{"compound": "ordered In0.5Ga0.5Sb0.5As0.5", "space_group": "P3m1, #156", "method": "PET-MAD-S 1.6 (machine-learned potential)", "K0 [GPa]": 53}
{"compound": "InAl5P6", "space_group": "Pmm2, #25", "system": "same cell size and shape as InAl5As6", "method": "PET-MAD-S 1.6 (machine-learned potential)", "K0 [GPa]": 52}
{"compound": "TiVCN", "space_group": "P4/mmm, #123", "method": "PET-MAD-S 1.6 (machine-learned potential)", "K0 [GPa]": 248}
{"compound": "Au", "experiment": "bulk modulus 173 GPa", "method": "SevenNet-0 (machine-learned potential)", "K0 [GPa]": 135}
{"compound": "MoOs2Al", "space_group": "Fm-3m", "method": "DFT-LDA", "K0 [GPa]": 314}
{"compound": "ordered Na0.5Li0.5VO2", "space_group": "P-3m1, #164", "method": "PET-MAD-S 1.6 (machine-learned potential)", "K0 [GPa]": 167}
{"compound": "α-HScO2", "space_group": "Pnma, #62", "experiment": "bulk modulus 101 GPa (powder, in situ X-ray diffraction to 4.12 GPa)", "method": "DFT (PBE)", "K0 [GPa]": 98}
{"compound": "MgHgBe3S5", "space_group": "R3m", "method": "PET-OMat-S (machine-learned potential)", "K0 [GPa]": 69}
{"compound": "CSi7", "space_group": "P-43m, #215", "method": "MACE-MPA-0 (machine-learned potential)", "K0 [GPa]": 81}
{"compound": "ordered IrPtGe0.5Si1.5", "space_group": "Pm, #6", "method": "PET-OMat-S (machine-learned potential)", "K0 [GPa]": 181}
{"compound": "LiAgMgTe2", "space_group": "C2/m, #12", "method": "PET-OMat-S (machine-learned potential)", "K0 [GPa]": 29}
{"compound": "CoAu2Ag", "space_group": "C2/m, #12", "method": "EAM (force field)", "K0 [GPa]": 166}
{"compound": "FeOsBi2I2", "space_group": "P2/m, #10", "method": "SevenNet-0 (machine-learned potential)", "K0 [GPa]": 40}
{"compound": "CdMgTe2", "space_group": "P3m1", "method": "DFT (PBE)", "K0 [GPa]": 35}
{"compound": "KSn2AsBr2", "space_group": "P-6m2, #187", "method": "DFT (PBE)", "K0 [GPa]": 28}
{"compound": "Mg2SSe", "space_group": "R-3m", "method": "DFT (PBEsol)", "K0 [GPa]": 72}
{"compound": "ordered Hf0.8Zr0.2O2", "space_group": "C2/m, #12", "method": "SevenNet-l3i5 (machine-learned potential)", "K0 [GPa]": 248}
{"compound": "Sc2AlN3", "space_group": "I-4m2", "method": "vdW-DF-cx", "K0 [GPa]": 160}
{"compound": "NbVC2", "space_group": "P4/mmm, #123", "method": "DFT (PBEsol)", "K0 [GPa]": 316}
{"compound": "CdHgZnTe3", "space_group": "Cc, #9", "method": "Stillinger-Weber (force field)", "K0 [GPa]": 46}
{"compound": "BiRuTi2O6", "space_group": "R3, #146", "method": "SevenNet-l3i5 (machine-learned potential)", "K0 [GPa]": 151}
{"compound": "YSc2F9", "space_group": "Cmmm, #65", "method": "PET-MAD-S 1.6 (machine-learned potential)", "K0 [GPa]": 89}
{"compound": "Fe2PtPd3Ni2", "space_group": "Amm2, #38", "method": "EAM (force field)", "K0 [GPa]": 164}
{"compound": "CaF2-type PtGa2", "system": "same cell size and shape as PtAl2", "method": "DFT-LDA", "K0 [GPa]": 143}
{"compound": "H2CdGeO4", "space_group": "Pm, #6", "method": "MACE-MPA-0 (machine-learned potential)", "K0 [GPa]": 109}
{"compound": "In3GaTe4", "space_group": "Pm", "method": "PET-MAD-S 1.6+D3(BJ) (machine-learned potential)", "K0 [GPa]": 26}
{"compound": "SrNbAsS6", "space_group": "P312, #149", "method": "SevenNet-0 (machine-learned potential)", "K0 [GPa]": 41}
{"compound": "Cr3Si-type Mo3Si", "method": "PET-OMat-S (machine-learned potential)", "K0 [GPa]": 243}
{"compound": "LiInTe2", "space_group": "P3m1, #156", "method": "PET-MAD-S 1.6 (machine-learned potential)", "K0 [GPa]": 24}
{"compound": "SrAl2SnO6", "space_group": "P4/mmm, #123", "method": "MACE-MPA-0 (machine-learned potential)", "K0 [GPa]": 165}
{"compound": "Y2O3", "space_group": "Pbcn, #60", "system": "same cell size and shape as In2O3", "experiment": "unstrained Y2O3 (cubic, Ia-3): bulk modulus 150 GPa", "method": "DFT (PBEsol)", "K0 [GPa]": 244}
{"compound": "ZrGeSi2O8", "space_group": "Pm, #6", "method": "SevenNet-0 (machine-learned potential)", "K0 [GPa]": 238}